Simulation summary

Q: What does HSE06 hybrid DFT give for PbYCuS3 (Pnma)?
A: The calculated smallest valence-to-conduction band separation at the same k-point is 2.53 eV, the calculated energy gap including spin-orbit interaction is 2.09 eV and the calculated minimum vertical band gap in the presence of SOC is 2.25 eV.

Q: What does r2SCAN+rVV10 give for HgAu2Se2 (C2/m)?
A: The Se-site Vzz is 15.8 ×10²¹ V/m² and the electric field gradient asymmetry η at the selenium nucleus is 0.77.

Task: estimate the r2SCAN+rVV10 result for TaIrS4 (Pmn21).
Answer: average Bader volume per Ir atom 15.0 Å3, average Bader volume per Ta atom 11.5 Å3 and average Bader volume per S atom 22.4 Å3

Q: What does r2SCAN shifted to the HSE06 gap give for TlAc(SeO3)2 (R-3)?
A: The direct absorption edge (α = 1 μm⁻¹) is 5.18 eV, the calculated absorption onset energy minus bandgap is 0.30 eV, the direct absorption edge (α = 10 μm⁻¹) is 5.32 eV, the coefficient of direct absorption for 589 nm light is 0.00 per μm and the limiting efficiency of a 0.5-micrometre-thick solar cell based on the direct absorption spectrum is 0.0 %.

Task: estimate the r2SCAN meta-GGA result for Sr2InNbO6 (Fm-3m).
Answer: highest NQR transition frequency for O 0.398 MHz

Q: What does r2SCAN meta-GGA give for SrZn3In (I4mm)?
A: The bare intraband plasma frequency ħω_p is 6.01 eV, the energy of the lowest plasmon mode is 11.12 eV, the plasmonic quality factor −ε1/ε2 at 633 nm is 0.42, the total solar absorptance of an opaque surface is 32 %, the daylight transmission at 10 nm thickness is 26 % and the width of the energy range where the principal components of Re ε differ in sign is 0.00 eV.

Task: estimate the r2SCAN meta-GGA result for Ba2Sr(BO3)2 (R-3m).
Answer: shortest B–O distance 1.38 Å, shortest Sr–O distance 2.46 Å and shortest Ba–O distance 2.83 Å

Q: What does r2SCAN meta-GGA give for Sc2Ni6P5 (I4/mmm)?
A: The Sc-3d N(EF) per eV per Sc atom is 0.55, the Ni-3d N(EF) per eV per Ni atom is 0.50 and the P-3p N(EF) per eV per P atom is 0.23.

Q: What does r2SCAN meta-GGA give for PrPt2B2C (I4/mmm)?
A: The R(450 nm) is 39 %, the R(550 nm) is 41 %, the R(633 nm) is 41 % and the R(650 nm) is 42 %.

Task: estimate the r2SCAN meta-GGA result for Ru-99 Mossbauer data on CaRu2GeAs (I4mm).
Answer: Ru Mössbauer isomer shift with respect to ruthenium metal -0.54 mm/s, electric quadrupole interaction parameter eQV_zz for ruthenium 0.29 mm/s, Ru-site Vzz 3.72 ×10²¹ V/m² and electric field gradient asymmetry η at the ruthenium nucleus 0.22

Task: estimate the r2SCAN+rVV10 result for MnSnTe2 (R-3m).
Answer: absolute local spin moment on Mn including SOC 4.44 Bohr magnetons

Task: estimate the r2SCAN+U result for Mn3Cr2V(PO4)6 (P1).
Answer: stiffness coefficient c11 194 GPa, stiffness coefficient c12 106 GPa, stiffness coefficient c13 111 GPa, stiffness coefficient c22 226 GPa, stiffness coefficient c23 110 GPa and stiffness coefficient c33 227 GPa

Task: estimate the r2SCAN+U result for TlNpSnCl6 (P-31c).
Answer: Tl-site Vzz 1.25 ×10²¹ V/m², electric field gradient asymmetry η at the thallium nucleus 0.00, Sn-site Vzz 2.11 ×10²¹ V/m², electric field gradient asymmetry η at the tin nucleus 0.00, Cl-site Vzz -4.89 ×10²¹ V/m² and electric field gradient asymmetry η at the chlorine nucleus 0.65

Task: estimate the r2SCAN meta-GGA result for Ba2BiCu2S5 (C2/m).
Answer: average Bader volume per Ba atom 25.9 Å3, average Bader volume per Bi atom 20.8 Å3, average Bader volume per Cu atom 13.4 Å3 and average Bader volume per S atom 27.4 Å3

Task: estimate the r2SCAN meta-GGA result for K2Y2Sb2S9 (Pba2).
Answer: calculated smallest valence-to-conduction band separation at the same k-point 1.74 eV and calculated energy gap including spin-orbit interaction 1.56 eV

Task: estimate the r2SCAN+rVV10 result for La2I5 (P21/m).
Answer: electron effective mass m* (in-plane) 1.6 m_e, electron effective mass mn* (density of states) 1.9 m_e, effective conduction band density of states (300 K) 6.7e+19 cm^-3, energy distance to the next-lowest conduction band with the same spin orientation 0.01 eV, hole effective mass mp* 8.9 m_e and hole mass mh along the layers 6.1 m_e

Q: What does r2SCAN meta-GGA give for ZrCoGe3 (Cmmm)?
A: The Ge 4p PDOS per atom integrated over occupied states is 2.8 and the Ge 4p-band center vs. EF (occupied states) is -4.07 eV.

Task: estimate the r2SCAN + spin-orbit coupling result for MnPd4Ag3 (I4/mmm).
Answer: spin magnetization μ₀M 0.44 T

Task: estimate the r2SCAN meta-GGA result for Ti2Cu2In (P4/mbm).
Answer: d(log moment)/d(log volume) 1.34 and bulk modulus 127 GPa

Q: What does HSE06 hybrid DFT give for BiNiO3 (P-1)?
A: The largest sphere-integrated Ni moment magnitude is 1.69 Bohr magnetons.
In experiments on it, the ordered moment is 1.76 μB (for Ni, 5 K, neutron powder diffraction).

Q: What does r2SCAN meta-GGA give for Sc2SeS2 (Immm)?
A: The electron effective mass mn* (density of states) is 0.68 m_e, the effective conduction band density of states (300 K) is 1.4e+19 cm^-3, the CB1–CB2 separation is 0.60 eV, the hole effective mass mp* is 0.47 m_e, the valence-band density-of-states effective mass is 0.59 m_e and the effective valence band density of states (300 K) is 1.1e+19 cm^-3.

Q: What does r2SCAN meta-GGA give for Sr2Pt4InGe3 (P-4m2)?
A: The DOS(EF) (with SOC) is 0.53 per eV per atom.

Q: What does r2SCAN shifted to the HSE06 gap give for Na4SrF6 (R-3c)?
A: The direct absorption edge (α = 1 μm⁻¹) is 6.93 eV, the calculated absorption onset energy minus bandgap is 0.07 eV, the direct absorption edge (α = 10 μm⁻¹) is 8.03 eV, the coefficient of direct absorption for 589 nm light is 0.00 per μm and the limiting efficiency of a 0.5-micrometre-thick solar cell based on the direct absorption spectrum is 0.0 %.

Task: estimate the r2SCAN+U result for Li3MnCl6 (P21/c).
Answer: shortest Mn–Cl distance 2.29 Å and shortest Li–Cl distance 2.40 Å